{"compound": "(SF3)(BF4)", "space_group": "P212121", "method": "the Bethe-Salpeter equation for an X-ray absorption spectrum (on r2SCAN's bands)", "σ_abs at the first S K-edge XAS peak (BSE) [Mb]": 1.45}
{"compound": "La3Al2I4", "space_group": "#156", "method": "r2SCAN", "remark": "the magnetic order is undecided", "max. atomic moment [μB]": 0.37, "μ_0M_s [T]": 0.05, "absolute value of the spin polarization at EF [%]": 16}
{"compound": "CdZnTe2", "space_group": "P-4m2", "method": "r2SCAN+rVV10", "bulk modulus B [GPa]": 47}
{"compound": "SrCd3O4", "space_group": "#221", "system": "element: Sr", "method": "harmonic phonons in HSE06 (with r2SCAN's Born charges)", "minimum Γ-point optical mode frequency with the HSE06 hybrid functional (imaginary modes negative) [1/cm]": 97, "maximum HSE06 phonon frequency at Γ (no NAC) [1/cm]": 444, "phonon ω_min over cell-doubling q (HSE06, < 0 if imaginary) [1/cm]": -46, "frequency of the most unstable phonon mode in HSE06 (negative, or 0 if all modes are stable) [1/cm]": -46, "highest HSE06 phonon frequency [1/cm]": 552}
{"compound": "PbAs2Te4", "space_group": "C2/m", "method": "r2SCAN+rVV10", "density ρ [g/cc]": 6.55, "decomposition energy (negative if stable) [meV per atom]": 50, "cohesive energy (E_coh) [eV/atom]": 2.84}
{"compound": "ThOsSb3(100) surface", "space_group": "#57", "method": "r2SCAN", "E_surf [J m-2]": 0.97}
{"compound": "Sc3ZnN", "space_group": "#221", "method": "r2SCAN", "shear modulus G [GPa]": 92, "E [GPa]": 217}
{"compound": "TaV3O6", "space_group": "#146", "method": "r2SCAN+U", "max. atomic moment [μB]": 2.07, "μ_0M_s [T]": 0.22, "E(lowest non-FM order) − E(FM) [meV per magnetic atom]": -107.3}
{"compound": "Ca2CdBi2", "space_group": "#6", "system": "spin polarisation off", "method": "r2SCAN+rVV10", "V/N [Å³ per atom]": 30.7}
{"compound": "BP4O7N3", "space_group": "#9", "method": "r2SCAN, static, by perturbation theory", "static SHG d_max (parallel polarizations) [pm/V]": 2.10, "powder average of the second-order non-linear coefficient d at zero frequency [pm/V]": 1.41}
{"compound": "NiGeTe", "space_group": "#61", "method": "r2SCAN", "bulk modulus B [GPa]": 97}
{"compound": "NaPbLaSn(P2S6)2", "space_group": "P1", "method": "SCAN", "formation energy per atom [eV/atom]": -0.80}
{"compound": "Ba4Tc6O19", "space_group": "I23", "method": "r2SCAN", "remark": "the magnetic order is undecided", "magnetic moment [Bohr magnetons per atom]": 0.00}
{"compound": "CsGaTe2", "space_group": "#15", "method": "r2SCAN+rVV10, under hydrostatic pressure", "bulk modulus under hydrostatic pressure [GPa]": 13}
{"compound": "Ir4Ge3As2Se3", "space_group": "P1", "method": "r2SCAN+rVV10", "density ρ [g/cc]": 10.67, "decomposition energy (negative if stable) [meV per atom]": 8, "cohesive energy (E_coh) [eV/atom]": 5.25}
{"compound": "LiCuB3N3I2", "space_group": "#3", "method": "HSE06", "theoretical band gap [eV]": 4.10}
{"compound": "orthorhombic ZnGeN2", "space_group": "Pna21", "experiment": "band gap 3.2 eV (powder, diffuse reflectance at room temperature), band gap 3.2 eV", "method": "HSE06", "theoretical smallest valence-to-conduction band separation at the same k-point [eV]": 3.25, "theoretical E_gap with SO coupling [eV]": 3.25}
{"compound": "BaSnSb2", "space_group": "#122", "system": "temperature: 300, bands: hse06, doping: 20", "method": "Boltzmann transport in two models of scattering (r2SCAN's bands fitted to HSE06's, with spin-orbit coupling)", "dual-sign Seebeck coefficient at 300 K [uV/K]": 0.0}
{"compound": "CoS", "space_group": "#216", "system": "temperature: 300", "method": "Boltzmann equation in r2SCAN", "remark": "without scattering by spins", "directionally averaged lattice contribution to the thermal conductivity at 300 K (DFT, r2SCAN) [W m⁻¹ K⁻¹]": 67.5, "minimum principal component of κph(300 K) from the BTE at the r²SCAN level [W m⁻¹ K⁻¹]": 67.49, "anisotropy factor κ_lat(max)/κ_lat(min) at T = 300 K from the BTE with the r2SCAN meta-GGA": 1.00}
{"compound": "SrPb4Te5", "space_group": "#87", "method": "r2SCAN+rVV10", "formation energy per atom [eV/atom]": -0.79}
{"compound": "Co3Ge3Si4(211) surface", "space_group": "#229", "system": "spin polarisation off", "method": "r2SCAN", "E_surf [J m-2]": 1.15}
{"compound": "CuSbTe2", "space_group": "Pnma", "system": "temperature: 600, bands: hse06, carriers: electrons, doping: 19", "method": "AMSET without the carriers' screening of phonons (r2SCAN's bands fitted to HSE06's, with spin-orbit coupling)", "Seebeck coefficient calculated with AMSET at 600 K and an electron concentration of 10¹⁹ cm⁻³ [uV/K]": -407, "maximum n-type power factor at 600 K (AMSET) [μW/(cm K²)]": 44.5, "maximum n-type power factor along the best axis at 600 K (AMSET) [μW/(cm K²)]": 88.9, "best-to-worst-axis S²σ ratio at 600 K from AMSET, at the electron concentration that maximizes the best-axis S²σ": 18.8}
{"compound": "SiN", "space_group": "#194", "method": "HSE06+D3", "formation energy per atom [eV/atom]": -0.83}
{"compound": "SnMoO2S2", "space_group": "P3m1", "system": "temperature: 300", "method": "r2SCAN+rVV10", "maximum directional lattice thermal conductivity at 300 K from the Boltzmann transport equation with r2SCAN [W m⁻¹ K⁻¹]": 68.10, "isotope-pure κph at T = 300 K, averaged over directions (BTE, r2SCAN) [W m⁻¹ K⁻¹]": 52.10, "4-phonon to total scattering rate ratio for heat-carrying modes (phonon BTE, r2SCAN, 300 K) [%]": 4.0, "mean free path above which phonons carry half of the heat at 300 K (Boltzmann transport, r²SCAN) [nm]": 113.6, "r2SCAN phonon thermal conductivity in the a direction at 300 K from Boltzmann transport theory [W m⁻¹ K⁻¹]": 68.10, "b-axis lattice thermal conductivity at 300 K from the Boltzmann transport equation with r2SCAN [W m⁻¹ K⁻¹]": 68.10}